Simulation summary

Crystal  Space group  System  Theory  Remark  Computed band gap [eV]  experimental value
BaLaN5Ti2  P4/mmm  +1.5% [001] uniaxial strain  r²SCAN  -  0.00  -
C6CrMo2NbW2  Cm  under biaxial strain of -3.6% in the (001) plane  optB88-vdW  -  0.00  -
Pb2SeTe  Fd-3m  -  HSE12  -  1.16  PbSe0.5Te0.5 (alloy, Fm-3m): band gap 0.3 eV (300 K, optical gap)
C7H8O2S  P-1  -  DFT-LDA  -  2.62  -
Cu2ZnSnS2Se2  P1  P1 order with 50% unlike pairs  r2SCAN0  -  1.65  -
CdHgSeTe4Zn3  Pm  -3% [010] uniaxial strain  HSE  -  0.68  -
HfO8Sn2Zr  P422  -  WC  -  2.89  -
AsBrTe  P3m1  same cell size and shape as TeAsI  GW (G0W0@r2SCAN)  -  1.64  -
FeLa2LiO6  R-3  +1.5% [0001] uniaxial strain  HSE  not the ground state  2.74  -
C6FI2N3O6  C2  -  HSE06+D3  -  3.14  -
C3H5NO2  P-1  -  HSE06+D3(BJ)  -  7.05  -
PS2Sc4Se  P2/m  under biaxial strain of +2% in the (100) plane  GGA-PBEsol  -  0.00  -
AlNi12Si3  P4/mmm  -  AM05  -  0.00  -
rhombohedral potassium niobate  -  -  GGA-PBEsol  -  2.18  -
Cd4SeSn3Te6  C2/m  same cell size and shape as Sn3Ge4SeTe6  HSE  -  0.00  -
O2Sc3Sn  P6_3/mmc  same cell size and shape as Sc3SnN2  DFT-LDA  -  0.00  -